Computed values

When WC-type niobium nitride [P6̄m2] (+2% strain applied along the [11̄00] axis) is calculated with GGA-PBEsol, the average volume per atom is 10.8 Å^3/atom. Experiment gives unstrained NbN (P-6m2) a volume of 10.44 Å³/atom (diffraction).
We ran CHGNet 0.3.0 (machine-learned potential) on IrRu [P6̄m2] (-3.6% (0001) biaxial strain) (remark: without LO-TO splitting) and found that its highest Γ-point phonon frequency is 168 cm^-1.
When GeCO₄ [P2] is calculated with HSE06@PBE, the calculated energy band gap is 5.89 eV.
When a nanosheet of Zr₃Cl₄F₂ (-1.5% in-plane uniaxial strain perpendicular to the shortest lattice vector) is calculated with GGA-PBEsol, the reciprocal of the direction-averaged inverse hole effective mass is 0.499 mₑ, the energy difference ΔE with respect to the unstrained lattice is 2.229 meV/atom and the uniaxial membrane stress (negative in compression) is -1.439 N/m.
We ran PET-OMat-S (machine-learned potential) on SiSn [I212121] and found that its G_VRH is 33.32 GPa, its Hill Young's modulus E_H is 82.73 GPa, its Poisson's ratio from the Hill-averaged bulk and shear moduli is 0.242, its estimated Vickers hardness (empirical correlation) is 5.031 GPa, its longitudinal acoustic velocity (polycrystalline average) is 4.702 km s⁻¹ and its transverse acoustic velocity v_T in polycrystalline form is 2.745 km s⁻¹.
When NbLiNaO₂ [P3m1] is calculated with PBE+D3(BJ), the DOS near E_F (about ±0.2 eV) is 0.341 states/eV per atom.
We ran MEAM (force field) on Ni₉FeMn₂ [P4/mmm] and found that its bulk modulus B is 179 GPa.
When PtZrS₂Se₂ [C2/m] is calculated with PBE+D3(BJ), the E_f is -0.89 eV per atom.
When GeHfCSn [P3m1] is calculated with r²SCAN, the average volume per atom is 19.5 Å^3/atom.
When magnesium metasilicate [Imm2] (Imm2 starting structure) is calculated with GGA-PBEsol (remark: without LO-TO splitting), the highest Γ-point phonon frequency is 878 cm^-1. When MgSiO3 (R-3) is measured, the highest zone-centre phonon is 802 cm⁻¹ (powder, 293 K, Raman spectroscopy).
We ran GGA-PBEsol on WMoS6 [Amm2] (remark: doubtful) and found that its cell length b is 10.97 angstrom.
We ran DFT-LDA on TiGaSb [Fdd2] (+1.5% shear strain between [001] and [010]) and found that its DOS near E_F (about ±0.2 eV) is 0.388 states/eV per atom.